First-principles data

LaScAl₂O₆ in #164, (101̄0) plane strained biaxially by -0.5% / r2SCAN / electron band mass 2.28 m_e
ordered Hf₀.₇₅Zr₀.₂₅ in #25, (010) plane strained biaxially by -1.2% / PET-OMat-S (machine-learned potential) (remark: without LO-TO splitting) / highest Γ-point phonon frequency 148 cm⁻¹
Mg₃ZnS₃Se in #25 / PBEsol / distance from S to its farthest first-shell neighbor 2.463 angstrom
WCo₃PtNi₃ in #115, +2% [110] uniaxial strain / EAM (force field) (remark: doubtful) / E_strained − E_unstrained 0.781 meV/atom / uniaxial stress (tension positive) 1.044 GPa
Hf₂TiCN₂ in #44, (001) plane strained biaxially by +0.75% / SevenNet-0 (machine-learned potential) / atomic volume 11.4 Å³/atom
ordered W₀.₅Mo₀.₅S₂ in #164 / GFN1-xTB (tight binding) (remark: doubtful: it relaxed to a cell whose proportions differ from the given one's by over 8%) / atomic volume 17.3 Å³/atom
Sr2HfNbO6 in Pmmm / MACE-MPA-0 (machine-learned potential) / wavenumber of the lowest-lying optical phonon at the Brillouin zone centre (negative if imaginary) -44.15 cm⁻¹
MgZnTe2 in P3m1 / PBEsol / E_form -0.59 eV/atom
In3GaSe4 in I-42m / LDA (remark: doubtful: it includes the strain energy of another functional's geometry) / E_form -0.42 eV/atom
chromium mononitride (CrN) in #139 / LAK / calculated electronic band gap 0.28 eV
Al6Sb5As in Pm / PBEsol / shortest Al nearest-neighbour distance 2.486 angstrom / distance from Al to its farthest first-shell neighbor 2.700 angstrom
SnGeO4 in I41md, +1.5% biaxial strain in the (001) plane / PBEsol (remark: without LO-TO splitting) / highest Γ-point phonon frequency 770 cm⁻¹
MgCdZn₄S₆ in #160, +1% (112̄0) biaxial strain, out-of-plane dimension fixed / LDA / hole conductivity effective mass (directional harmonic mean) 0.539 m_e / E_strained − E_unstrained 1.880 meV/atom / mean in-plane normal stress in the tension-positive convention 1.717 GPa
MgCdZn₂O₄ in #156 / PBEsol (remark: without LO-TO splitting) / highest Γ-point phonon frequency 595 cm⁻¹
Ti₃VSi₄ in #47, (010) plane strained biaxially by +1.5% / PBE (remark: doubtful: the average over energy may be far from the value at the Fermi level itself, and can even change the other way) / DOS near EF (about ±0.2 eV) 0.682 states/eV per atom
wurtz-stannite Li₂CdSnS₄, (001) plane strained biaxially by +3.6% / PBEsol (remark: without LO-TO splitting) / highest Γ-point phonon frequency 371 cm⁻¹
tantalum metal (Ta) in #229, (001) plane strained biaxially by +1% / PBEsol / atomic volume 17.8 Å³/atom [experiment: unstrained Ta (Im-3m): volume = 18.06 Å³/atom (diffraction)]
GaAl₂N₃ in #156, (101̄0) plane strained biaxially by +0.75% / GLLB-SC (remark: doubtful) / hole conductivity effective mass (directional harmonic mean) 0.618 m_e
ordered Sn₀.₂Ge₀.₁Si₀.₇ in #8 / PET-OMat-S (machine-learned potential) / atomic volume 23.3 Å³/atom
Al2AsSb in P3m1, -3% biaxial strain in the (0001) plane, other dimensions held / r2SCAN / calculated electronic band gap 0.87 eV
HgCd₃S₂Se₂ in #156, (0001) plane strained biaxially by +2% / Stillinger-Weber (force field) / wavenumber of the lowest-lying optical phonon at the Brillouin zone centre (negative if imaginary) 46.13 cm⁻¹
Al2PAs in R3m / PBE / static εr 11.0
In₆AsSb₅ in #156, (0001) plane strained biaxially by +2% / PBEsol+D3(BJ) / E_strained − E_unstrained 7.206 meV/atom / mean in-plane normal stress in the tension-positive convention 1.726 GPa
TiRuCN in #160 / PBEsol / atomic volume 9.8 Å³/atom